DFT results

Rb2PtO6H6 in R-3, No. 148; DFT (r2SCAN); theoretical least direct gap 2.81 eV; theoretical band gap with spin-orbit coupling 2.76 eV
manganese silicon telluride in P-31c, No. 163; hybrid DFT (HSE06); theoretical least direct gap 1.51 eV; theoretical band gap with spin-orbit coupling 1.06 eV
SnSiSe3 in P21/c, No. 14; r2SCAN+rVV10; theoretical least direct gap 1.85 eV; theoretical band gap with spin-orbit coupling 1.81 eV
BiCa2SrN in P4/mmm, No. 123; hybrid DFT (HSE06); theoretical least direct gap 0.83 eV; theoretical band gap with spin-orbit coupling 0.36 eV; theoretical least direct gap with spin-orbit coupling 0.36 eV
C5H10Cl2O2 in Cc, No. 9; hybrid DFT (HSE06); theoretical least direct gap 7.22 eV; theoretical band gap with spin-orbit coupling 7.14 eV
TiNaFr2F6 in C2/m, No. 12; hybrid DFT (HSE06); theoretical least direct gap 3.22 eV; theoretical band gap with spin-orbit coupling 3.22 eV
Zn(HSeO3)2·4H2O in C2/c; hybrid DFT (HSE06); theoretical least direct gap 6.47 eV; theoretical band gap with spin-orbit coupling 6.41 eV
α-silver difluoride in Pbca, No. 61; GW (G0W0@r2SCAN); theoretical least direct gap 1.95 eV; quasiparticle weight at valence top 0.63; quasiparticle weight at conduction bottom 0.61 [expt.: band gap 2.2 eV (alpha-AgF2, ceramic, spectroscopic ellipsometry)]
Ta3SI7 in P3m1, No. 156; hybrid DFT (HSE06); theoretical least direct gap 1.25 eV; theoretical band gap with spin-orbit coupling 1.21 eV; theoretical least direct gap with spin-orbit coupling 1.21 eV
Nb3PrO9 in P21/c, No. 14; hybrid DFT (HSE06) (remark: 4f levels left out); theoretical least direct gap 4.52 eV
AmCuCs2Br6 in Fm-3m, No. 225; hybrid DFT (HSE06); theoretical least direct gap 1.10 eV
C16H15N5O in P-1, No. 2; hybrid DFT (HSE06); theoretical least direct gap 3.65 eV; theoretical band gap with spin-orbit coupling 3.62 eV
ScRbGeCl6 in P312, No. 149; hybrid DFT (HSE06); theoretical least direct gap 4.36 eV; theoretical band gap with spin-orbit coupling 4.34 eV
Mn2Na2GeS6 in C2/m, No. 12; hybrid DFT (HSE06); theoretical least direct gap 1.83 eV
platinum(IV) selenide in R-3m, No. 166; hybrid DFT (HSE06); theoretical least direct gap 1.37 eV; theoretical band gap with spin-orbit coupling 0.76 eV; theoretical least direct gap with spin-orbit coupling 1.34 eV [expt.: PtSe2 (1T, P-3m1): band gap 0.62 eV (film, bilayer, scanning tunneling spectroscopy)]
C12H14ClNO2S in P-1; hybrid DFT (HSE06); theoretical least direct gap 4.11 eV; theoretical band gap with spin-orbit coupling 4.02 eV
C8H10N16O5 in C2/c, No. 15; hybrid DFT (HSE06); theoretical least direct gap 3.11 eV; theoretical band gap with spin-orbit coupling 3.08 eV
ScAg2KCl6 in R3, No. 146; hybrid DFT (HSE06); theoretical least direct gap 4.15 eV; theoretical band gap with spin-orbit coupling 4.08 eV
PdK2CsF5 in P4/mbm, No. 127; hybrid DFT (HSE06); theoretical least direct gap 4.66 eV; theoretical band gap with spin-orbit coupling 4.57 eV; theoretical least direct gap with spin-orbit coupling 4.57 eV
Fe2(C2O4)(HPO4)2·4H2O in P21/c; hybrid DFT (HSE06); theoretical least direct gap 4.11 eV
Y2ZnS4 in Fd-3m; GW (G0W0@r2SCAN); theoretical least direct gap 2.19 eV; quasiparticle weight at valence top 0.77; quasiparticle weight at conduction bottom 0.80; theoretical band gap with spin-orbit coupling 2.16 eV; theoretical least direct gap with spin-orbit coupling 2.16 eV
RaBiBS4 in C2/m; hybrid DFT (HSE06); theoretical least direct gap 2.96 eV; theoretical band gap with spin-orbit coupling 2.42 eV; theoretical least direct gap with spin-orbit coupling 2.69 eV
Al2Ga2Fe2Ba3O12 in P21, No. 4; hybrid DFT (HSE06); theoretical least direct gap 4.74 eV
TiK4S4 in P42/nmc, No. 137; hybrid DFT (HSE06); theoretical least direct gap 3.74 eV; theoretical band gap with spin-orbit coupling 3.74 eV